First-principles data

[MACE-MPA-0 (machine-learned potential)] MgZn5O6 (space group P3m1, trigonal), neutral V_Zn (site 2 of 5), 36-atom supercell, referenced to the pure elements: formation energy = 4.44 eV
[DFT-PBEsol] ordered In0.75Ga0.25P0.5As0.5(010) slab (space group Cm, monoclinic), t_film = 10.4 Å: ionization potential = 5.05 eV
[DFT-PBE] Ga (space group Cmce), (001) surface, 11.6 Å film: work function = 4.08 eV [lab value: Ga (Cmce): work function = 4.1 eV]
[DFT-PBE] ordered Ga0.4Al0.6P0.4As0.6 (space group Cm, monoclinic): formation energy = -0.47 eV per atom
[r²SCAN+SOC] ordered Hf0.5Ti0.5N(001) slab (space group Pmmn, orthorhombic), t_film = 12.5 Å: work function = 3.69 eV
[DFT-PBEsol] ordered Mg0.5Hg0.5S (space group R3m, rhombohedral), neutral Mg_Hg, 28-atom supercell, referenced to the pure elements (remark: doubtful: it includes the strain energy of another functional's geometry): formation energy = -2.43 eV
[DFT-PBE] Na2CdSnS4(001) slab (space group I-42m, tetragonal), t_film = 16.4 Å: electron affinity = 5.46 eV
[r²SCAN+rVV10] ordered W0.5Mo0.5N(11-20) slab (space group P-6m2, hexagonal), t_film = 8.5 Å: calculated band gap = 0.00 eV
[optB86b-vdW] FeCo2NiB2 (space group Fmm2, orthorhombic): density of states within about 0.2 eV of the Fermi level = 1.022 states/eV per atom, spin polarisation near the Fermi level = -46.72 %, largest spin moment on one atom = 1.813 μB
[r²SCAN+SOC] bcc radium: volume = 72.3 Å³ per atom [lab value: volume = 68.22 Å³/atom (diffraction)]
[DFT-PBEsol] NiCuAl2 (space group P4/mmm): density of states within about 0.2 eV of the Fermi level = 0.223 states/eV per atom, mean Fermi velocity = 9.280 10⁵ m/s
[DFT-HSE06] Sr2ZrRuO6 (space group I4/m, tetragonal): net magnetic moment = 0.20 μB per atom
[DFT-PBE] ordered Hf0.5Zr0.5O2(110) slab (space group I4_1/a, tetragonal), t_film = 5.4 Å: mean distance to the nearest neighbour = 2.066 Å, distance between the film's outermost nuclei = 4.778 Å, shortest distance between two atoms = 1.950 Å
[DFT-PBEsol] SnGe4Si (space group P3m1, trigonal): bulk modulus = 65 GPa
[DFT (LDA)] HfSnS2Se2 (space group Pm, monoclinic): formation energy = -0.91 eV per atom
[DFT (LDA)] AlAs (aluminium arsenide), (10-10)-oriented film, about 14 Å thick, with phosphorus in place of the outermost arsenic: electron affinity = 4.05 eV